At the PET-OMat-S (machine-learned potential) level, CaCu5-type LaCo₅ ((112̄0) in-plane biaxial strain of -1.2%) shows a volume of 14.4 Å³/atom. Experiment gives unstrained LaCo5 (P6/mmm) a volume of 14.96 Å³/atom (diffraction).

At the DFT-LDA level, InGaN2 (Pmn21) shows a volume of 12.9 Å³/atom.

At the GFN1-xTB (tight binding) level, ordered Ga₀.₂Al₀.₈As (R3m, rhombohedral) (-1.2% uniaxial strain parallel to [0001]) shows a volume of 22.0 Å³/atom.

According to SevenNet-l3i5 (machine-learned potential), Sr1 Tl1 (Pm3̄m, cubic) has a volume of 34.8 Å³/atom. Measurements on it find a volume of 32.92 Å³/atom (diffraction).